Simulation summary

DFT-PBEsol gives Ba1 In2 in Imma, no. 74 a ΔHf of -0.5 eV atom⁻¹. In experiments on unstrained Ba2SnO4 (I4/mmm), the volume is 16.17 Å³/atom (diffraction). rigid-ion Morse (force field) gives Ruddlesden-Popper Ba2SnO4 in I4/mmm (-1% uniaxial strain along [001]) a cell volume per atom of 16 Å3/atom.